Calculated properties

Within r2SCAN, the neutral silver vacancy (site 2 of 3) in PdAu4Ag5 [P4/mmm] (supercell of 40 atoms) is found to have a DOS near E_F (about ±0.4 eV) of 0.323 states/eV per atom.

Within HSE06, an arsenic dopant on a germanium site (6-fold site) in Al6Ge5 [R-3c] (substituted fraction x = 1/30) is found to have an energy of substitution of 0.13 eV.

Within r2SCAN, a (100) film of Au8Ag3 (about 13 Å thick ({510} on the underlying cubic axes), with Hg for the outermost Au) is found to have a WF of 4.61 eV.

Within HSE06, the (110) surface plane of IrPtGe4 [I4_1/amd] (thickness t = 4.2 Å) (remark: doubtful: it includes the strain energy of another functional's geometry) is found to have a surface energy γ of 1.05 J m-2.

Within HSE06, the (11-20) surface plane of Ca4La [R-3m] (thickness t = 5.7 Å) is found to have a WF of 2.83 eV.

Within MACE-MPA-0 (machine-learned potential), LaHfAu2Ga2 [P-6m2] is found to have an elastic stiffness coefficient c44 of 38.29 GPa, a Poisson's ratio ν_H in the Hill approximation of 0.301, a polycrystalline longitudinal elastic wave velocity v_l of 3.671 km s⁻¹, a polycrystalline transverse sound velocity of 1.959 km s⁻¹ and a Debye temperature from elastic constants of 235.8 K.

The (001) surface plane of TiGa [I4_1/amd] (thickness t = 19.2 Å) was studied in HSE06, where its computed band-gap energy equals 0.00 eV.

Within r2SCAN, the (101) surface of Ta2VMo3 [P4/mmm] (6.0 Å film) is found to have a computed band-gap energy of 0.00 eV.

Within HSE06, the neutral tin vacancy in Pd8AuSn6 [R-3] (30 atoms per supercell, pure elements as reference) (remark: doubtful: it includes the strain energy of another functional's geometry) is found to have a formation energy E_f of 2.36 eV.

Within r2SCAN+rVV10, tetragonal YC2 [I4/mmm] is found to have a volume of 13.8 Å³ per atom. In experiments on YC2 (I4/mmm), the volume is 13.95 Å³/atom (diffraction).

The neutral strontium vacancy in SrRuP [P4/nmm] (supercell of 24 atoms) was studied in r2SCAN, where its DOS near E_F (about ±0.4 eV) equals 0.508 states/eV per atom.

The (101) surface plane of ordered Mg2.5Zn0.5Ag2 [P4/mmm] (thickness t = 9.8 Å) was studied in PBEsol, where its DOS near E_F (about ±0.2 eV) equals 0.410 states/eV per atom.

K4MnCl6 [Im-3m] was studied in TM, where its maximum atom-resolved spin moment equals 4.463 μ_B.

Within HSE06, a silver dopant on a palladium site (next to 2 In and 10 Pd) in Pd5In [R32] (substituted fraction x = 1/20) (remark: doubtful: it includes the strain energy of another functional's geometry) is found to have an energy of substitution of 0.11 eV.

Within r2SCAN, Ba3SnCl2 [Immm] is found to have a formation energy per atom of -1.78 eV/atom.

Ge substituting for Al (4-fold site) in CaAgAl6 [P4/mmm] (1 in 24) was studied in LDA (remark: doubtful: it includes the strain energy of another functional's geometry), where its energy of substitution equals 0.38 eV.

ZrSeS [Imma] was studied in r2SCAN, where its Debye temperature from elastic constants equals 280.8 K.

Neutral antisite silver on the rubidium sublattice in RbLiAg2Br4 [I222] (32 atoms per supercell, pure elements as reference) was studied in LDA (remark: doubtful: it includes the strain energy of another functional's geometry), where its formation energy E_f equals 4.53 eV.

Within HSE06, neutral antisite antimony on the phosphorus sublattice in Sr4SbP2 [I-42d] (supercell of 28 atoms) is found to have a DOS near E_F (about ±0.4 eV) of 0.605 states/eV per atom.

The (10-11) surface plane of Mo2Al [P-3m1] (thickness t = 8.8 Å) was studied in PBEsol, where its computed band-gap energy equals 0.00 eV.

The (010) surface plane of Ti2Cu3Al [Cmmm] (thickness t = 12.7 Å) was studied in AM05, where its magnetization M equals 0.17 Bohr magnetons per atom.

Within revTPSS, RbLiPbCl6 [P312] is found to have a computed maximum gap around the Fermi energy of 4.418 eV and a computed gap between the highest occupied and lowest unoccupied levels of 1.960 eV.

Ag3Cu2 [P4mm] was studied in EAM (force field), where its volume equals 15.0 Å³ per atom.

Within PBEsol, MgCdHg2Se4 [P-1] is found to have a volume of 25.2 Å³ per atom.

Within PBEsol+DMFT, the (11-20) surface plane of MoRuGe [P-6m2] (thickness t = 6.3 Å) is found to have a max. long-lived d moment (PM state) of 0.262 μ_B, a largest instantaneous d-electron local moment of 1.834 μ_B and a mass enhancement m*/m of 1.193.

Within r2SCAN, the (100) surface of Cu5In [Cmmm] (5.7 Å film) is found to have an average nearest-neighbour interatomic distance of 2.513 Å, an extent of the slab's atomic coordinates along the surface normal of 4.310 Å and a smallest interatomic separation of 2.414 Å.

Within r2SCAN+rVV10, Ti3Ni2 [P4/mmm] is found to have a volume of 14.0 Å³ per atom.

Within HSE06, a (10-10) thin film of Li3YAs2 (ca. 11 Å thick, in the ordered crystal's own setting, outermost Li sites occupied by Ag) is found to have an electron affinity χ of 4.50 eV.

Within PBEsol, the (010) surface plane of PrPdGa [Pnma] (thickness t = 4.5 Å) is found to have a DOS near E_F (about ±0.2 eV) of 2.813 states/eV per atom, a DOS spin polarization near E_F of 66.31 % and a maximum atom-resolved spin moment of 2.200 μ_B.

Ir2CuAl4 [R-3m] was studied in optB88-vdW, where its DOS near E_F (about ±0.4 eV) equals 0.289 states/eV per atom.

Neutral antisite chromium on the copper sublattice in CuCr2O4 [Fd-3m] (supercell of 28 atoms) was studied in r2SCAN, where its mean outward relaxation of the nearest neighbours around the defect equals -0.088 Å and its max. displacement of host atoms equals 0.093 Å.

An antimony dopant on an aluminum site in MoSi2-type Au2Al (substituted fraction x = 1/9) was studied in HSEsol, where its DOS near E_F (about ±0.4 eV) equals 0.228 states/eV per atom.